Relaxed structures from a DFT study of CdTe (F-43m) with In on 6.25% of the Cd sites (9.0×10²⁰ cm⁻³); periodic array of neutral dopants, at the undoped r2SCAN+rVV10 lattice

They can include metastable forms, forms that only their symmetry keeps from distorting, and reference structures, such as a clean host or a free molecule. Many lattices were held, and may come from another functional.

A doped cell (Cd15InTe16, net moment 0.9 μB), relaxed in r2SCAN on the undoped crystal's lattice:
{"group": "I-43m", "cell": {"a": 13.034}, "sites": [["Cd", "6b", 0, 0, 0.5], ["Cd", "24g", 0.0002, 0.252, 0.748], ["In", "2a", 0, 0, 0], ["Te", "8c", 0.1301, 0.1301, 0.1301], ["Te", "24g", 0.1241, 0.1241, 0.6257]]}
